Computed values

compound	space group	observed	functional	volume [Å³/atom]
K2UGeO6	P42/m, no. 84	-	DFT-r2SCAN	16.2
Ba2TaN3	C2/c	-	DFT-r2SCAN	20.3
Ba2Mn2Bi2O	P63/mmc	volume = 28.68 Å³/atom (diffraction)	r2SCAN+rVV10	28.3
calcium peroxide (CaO2)	C2/c, no. 15	-	DFT-r2SCAN	12.3
Ba2Cu2HfSe5	C2/m, no. 12	-	r2SCAN+rVV10	24.6
manganese silicon telluride (Mn3Si2Te6)	P-31c, no. 163	-	r2SCAN+rVV10	27.4
Rb2CuTaSe4	Fddd	volume = 31.01 Å³/atom (diffraction)	r2SCAN+rVV10	30.3
beryllium oxide (BeO)	F-43m, no. 216	BeO (P63mc): volume = 6.90 Å³/atom (diffraction)	DFT-r2SCAN	6.8
La3CuGeSe7	P63, no. 173	volume = 25.46 Å³/atom (diffraction)	r2SCAN+rVV10	25.5
Sr3Te2Se	P-3m1, no. 164	-	r2SCAN+rVV10	34.7
MoO3	Pna21	MoO3 (Pnma): volume = 12.69 Å³/atom (diffraction)	DFT-r2SCAN	13.6
Cd2Sn2AsP3	C2, no. 5	-	r2SCAN+rVV10	25.9
CaW2O6	P1, no. 1	-	r2SCAN+U	12.6
BiRuO4	Cmcm, no. 63	-	DFT-r2SCAN	13.0
PdRhF6	R-3, no. 148	-	DFT-r2SCAN	12.2
Sn3(BF4)F5	P21/c, no. 14	volume = 16.17 Å³/atom (diffraction)	r2SCAN+rVV10	15.1
2H-NbTe2	P63/mmc	NbTe2 (C2/m): volume = 26.20 Å³/atom (diffraction)	r2SCAN+rVV10	27.4
scandium(III) selenide (Sc2Se3)	R-3, no. 148	-	DFT-r2SCAN	24.6
rhombohedral LaOF	R-3m	volume = 15.96 Å³/atom (diffraction)	DFT-r2SCAN	15.9
Pt2Al3	P-3m1, no. 164	-	DFT-r2SCAN	15.9
CaZnO2	Pnma, no. 62	-	DFT-r2SCAN	11.9
RbGdO2	R-3m, no. 166	volume = 17.79 Å³/atom (diffraction)	DFT-r2SCAN	17.7
beryllium sulfate (BeSO4)	I-4, no. 82	volume = 11.59 Å³/atom (diffraction)	DFT-r2SCAN	11.6
copper pyroarsenate (Cu2As2O7)	C2/c, no. 15	volume = 12.40 Å³/atom (293 K, diffraction)	DFT-r2SCAN	12.6